Simulation summary

[MACE-MPA-0 (machine-learned potential)] (100)-oriented O4SiSn surface [P-42_1m], 9.1 Å thick: E_surf = 0.84 J m⁻²
[r2SCAN+D3(BJ)] BiTeI [P63mc], sheet, 1 layer: mean NN distance = 3.118 Å, geometric thickness (center to center of the outermost atoms) = 3.785 Å, lattice constant a = 4.365 Å
[PET-MAD-S 1.6 (machine-learned potential)] AsCa2Mg4N3 [Cm]: polycrystalline transverse sound velocity = 4.033 km s⁻¹, Debye characteristic temperature from elastic data = 533.4 K
[GGA-PBE] (111)-oriented α′-Ag3In surface, 14.7 Å thick: mean NN distance = 2.971 Å, film thickness t from the outermost nuclear positions = 12.80 Å, minimum interatomic distance = 2.950 Å
[PET-MAD-S 1.6 (machine-learned potential)] TaNb3N4 [Imm2], (100) surface, 7.4 Å film: E_surf = 2.64 J m⁻²
[GGA-PBEsol] Co2Fe, slab model of the (0001) surface, approximately 12 Å thick, {111} in cubic notation, with platinum replacing the outermost cobalt: mean NN distance = 2.451 Å, geometric thickness (center to center of the outermost atoms) = 10.62 Å, nearest-neighbor distance between a substituted site and the rest of the film = 2.666 Å
[GGA-PBE] (001)-oriented KNaSe surface [Pnma], 8.8 Å thick: mean NN distance = 2.970 Å, film thickness t from the outermost nuclear positions = 7.579 Å, minimum interatomic distance = 2.822 Å
[GGA-PBE] Mo [Im-3m], (110) surface, 6.7 Å film: N(E) within ~0.2 eV of EF = 1.041 states/eV per atom
[PBE+D3(BJ)] Se4SnZr [C2/m], two-dimensional structure, N = 4 layers: N(E) within ~0.2 eV of EF = 0.258 states/eV per atom
[HSE06@PBE] MgZnO2 [P3m1]: calculated direct gap Eg,dir = 3.584 eV [expt.: MgZnO2 (alloy, P63mc): band gap = 4.5 eV (film)]
[GGA-PBEsol] HfO4Ti [P2_1]: calculated largest energy gap near the Fermi level = 2.725 eV, calculated energy separation between the highest filled and lowest empty states = 2.725 eV [expt.: HfO4Ti (orthorhombic, Pbcn): optical gap = 3.42 eV (film, as deposited, indirect allowed transition, XPS Hf:Ti 0.48:0.52, optical absorption)]
[PET-OMat-S (machine-learned potential)] trigonal Te [P3121], (0001) surface, 13.9 Å film: E_surf = 0.40 J m⁻²
[r²SCAN] GeSiSn2 [P-4m2], neutral Si_Ge, 32-atom cell, μi = μi(pure element): ΔEf = 0.22 eV
[r²SCAN] CGe4Sn [P3m1]: N(E) within ~0.2 eV of EF = 0.163 states/eV per atom
[SevenNet-0 (machine-learned potential)] TiNiGe2 [Pmn21], (010) surface, 11.5 Å film: E_surf = 1.14 J m⁻²
[MACE-MPA-0 (machine-learned potential)] (11-20)-oriented EuGe2-type CaSi2 surface [P-3m1], 5.8 Å thick: E_surf = 0.79 J m⁻²